* SiGeAs2O (space group P21): GGA-PBEsol average volume per atom 20.3 Å^3/atom
* TlInClBr (space group P4mm): GGA-PBE average volume per atom 31.6 Å^3/atom
* PtSe2 (space group P-3m1), on the lattice of PtS2: r2SCAN+rVV10 (remark: doubtful: it relaxed to a cell whose proportions differ from the given one's by over 8%) density of states within about 0.2 eV of the Fermi energy 0.178 states/eV per atom, mean magnitude of the group velocity on the Fermi surface 4.077 10⁵ m/s
* TiReSe$_{4}$ (space group P$\bar{6}$m2): PBE+D3(BJ) density of states within about 0.2 eV of the Fermi energy 0.642 states/eV per atom, degree of spin polarisation around E$_{F}$ 25.57 %, largest single-site spin moment (m$_{max}$) 0.410 Bohr magnetons
* ZrRuC (space group P-62m), +2.4% biaxial strain in the (11-20) plane: PET-OMat-S (machine-learned potential) average volume per atom 13.2 Å^3/atom
* SnPt$_{2}$S$_{6}$ (space group P$\bar{3}$m1), -1% biaxial strain parallel to (0001): PBE+D3(BJ) cell parameter a 3.565 Å, length of lattice vector c 15.55 Å, density ρ 6.803 g/cc, mean nearest-neighbour (NN) spacing 2.444 Å, d$_{min}$(Sn–first shell) 2.555 Å, maximum distance from Sn to its first-shell neighbors 2.555 Å
* ordered In$_{0.5}$Al$_{0.5}$N (space group P3m1), at 5 GPa: GGA-PBEsol (remark: doubtful) low-frequency dielectric constant 10.5
* monoclinic ZrO$_{2}$ (space group P2$_{1}$/c), -0.5% biaxial strain parallel to (010): rigid-ion Morse (force field) average volume per atom 11.7 Å^3/atom [measured: unstrained ZrO2 (P21/c): volume 11.88 Å³/atom (diffraction)]
* Sc$_{4}$InGaN$_{6}$ (space group C2/m): PET-OMat-S+D3(BJ) (machine-learned potential) (remark: without LO-TO splitting) highest phonon wavenumber at q = 0 (without LO–TO splitting) 659 cm⁻¹
* FeCoPtNi (space group Pmmm): PET-OMat-S (machine-learned potential) Hill shear modulus 96.28 GPa, aggregate Young's modulus Y (VRH) 244.8 GPa
* rammelsbergite (NiAs$_{2}$): GGA-PBEsol density of states within about 0.2 eV of the Fermi energy 0.407 states/eV per atom
* TiVO$_{4}$ (space group Pc): DFT-LDA net magnetization 0.16 μB/atom
* SnBr$_{4}$ (space group P2$_{1}$/c), shear strain of +0.75% between the [010] and [001] directions: r2SCAN+D3(BJ) effective mass of electrons 0.73 m_e
* Cd$_{4}$Zn$_{2}$S$_{3}$Se$_{3}$ (space group P3m1): PET-OMAD-S (machine-learned potential) C$_{44}$ 16.24 GPa
* Si$_{2}$CGe (space group P3m1): rev-vdW-DF2 cell parameter a 3.038 Å, length of lattice vector c 22.19 Å, density ρ 3.955 g/cc, mean nearest-neighbour (NN) spacing 2.172 Å
* alpha-MgCl$_{2}$ (space group R$\bar{3}$m), +1% biaxial strain parallel to (0001): PBEsol+D3(BJ) energy relative to the unstrained structure 0.757 meV atom⁻¹, mean biaxial stress (tension positive) 0.854 GPa